Calculated properties

When the (010) face of GeSi$_{2}$ [Imm2] (17.7 Å slab, dangling bonds saturated with H) is calculated with PBE+rVV10L, the CBM depth below vacuum is 3.79 eV. When the (11$\bar{2}$0) face of rhombohedral GeSe (film thickness 11.7 Å) is calculated with DFT-PBE, the CBM depth below vacuum is 4.01 eV. When GeSe (Pnma) is measured, the electron affinity is 4.27 eV (ionisation energy less the band gap). When a nanosheet of TiZr$_{2}$S$_{6}$ is calculated with rev-vdW-DF2, the CBM depth below vacuum is 5.74 eV. We ran PBE+D3(BJ) on a sheet of Pt2S2SeTe [P3m1] (1 layer) (remark: doubtful) and found that its CBM depth below vacuum is 5.08 eV. We ran HSE06@PBE on the (11-20) surface of Zn2PI [P3m1] (4.0 Å film) and found that its CBM depth below vacuum is 2.73 eV. When a nanosheet of CdI2-type PtSe$_{2}$ (1-layer slab) is calculated with DFT-r2SCAN, the CBM depth below vacuum is 4.40 eV. We ran DFT (LDA) on the (001) surface of beta-PtI2 [P21/c] (13.4 Å film) and found that its CBM depth below vacuum is 5.39 eV. We ran rev-vdW-DF2 on a nanosheet of CrSBr [Pmmn] (2-layer-thick film) and found that its CBM depth below vacuum is 5.54 eV. When the (11$\bar{2}$0) face of K$_{2}$HCl [R$\bar{3}$m] (film thickness 6.4 Å) is calculated with vdW-DF2, the CBM depth below vacuum is 0.92 eV. When the (110) surface of LaOBiTe2 [P4/nmm] (4.2 Å film) is calculated with DFT-r2SCAN (remark: doubtful: the cells may differ in a second way, such as a distortion that only some of them made, so their differences needn't come from the stated change), the CBM depth below vacuum is 4.08 eV. When a nanosheet of Sc$_{2}$Te$_{3}$ is calculated with DFT-PBE, the CBM depth below vacuum is 4.79 eV. We ran r2SCAN+D3(BJ) on a nanosheet of AuCuO$_{4}$F$_{2}$ [C2] (2-layer-thick film) and found that its CBM depth below vacuum is 6.14 eV. We ran DFT-PBEsol on the (110) face of 3C-SiC [F$\bar{4}$3m] (6.2 Å slab, dangling bonds saturated with H) and found that its CBM depth below vacuum is 2.82 eV. We ran DFT-PBEsol on the (11$\bar{2}$0) face of MgZrN$_{2}$ [R$\bar{3}$m] (film thickness 9.7 Å) and found that its CBM depth below vacuum is 2.35 eV. When a sheet of In2SeS [P-3m1] (1 layer) is calculated with r2SCAN+D4 (remark: doubtful), the CBM depth below vacuum is 4.40 eV. When a nanosheet of Bi$_{2}$Te$_{3}$ [R$\bar{3}$m] (2-layer-thick film) is calculated with AM05, the CBM depth below vacuum is 4.35 eV. In experiments on Bi2Te3 (R-3m), the electron affinity is 5.2 eV. When the (110) face of cubic CdTe (film thickness 13.8 Å) is calculated with DFT-PBE, the CBM depth below vacuum is 3.90 eV. When CdTe (zinc blende, F-43m) is measured, the electron affinity is 4.28 eV (300 K). We ran DFT-HSE06 on the (111) face of PbF$_{2}$ [Fm$\bar{3}$m] (film thickness 3.5 Å) and found that its CBM depth below vacuum is 3.03 eV. We ran PW91 on the (110) surface of SnSiO4 [C2221] (10.2 Å film) and found that its CBM depth below vacuum is 5.89 eV. When the (11$\bar{2}$0) face of InAlO$_{3}$ [R3m] (film thickness 9.7 Å) is calculated with WC, the CBM depth below vacuum is 4.38 eV. We ran PBE+D3(BJ) on a sheet of MgCdCl2Br2 [Cm] (1 layer) and found that its CBM depth below vacuum is 3.64 eV. We ran DFT-PBEsol on the (10$\bar{1}$0) face of wurtzite AlSb (film thickness 15.1 Å) and found that its CBM depth below vacuum is 3.92 eV. Experimentally, AlSb (zincblende, F-43m) has an electron affinity of 3.6 eV (300 K). We ran PBE+D4 on the (100) face of HgZn$_{2}$S$_{2}$Se [Imm2] (film thickness 5.9 Å) and found that its CBM depth below vacuum is 4.03 eV. We ran DFT-PBEsol on a (001) film of SrH2 (about 14 Å thick, with Br for the outermost H) and found that its CBM depth below vacuum is 2.78 eV.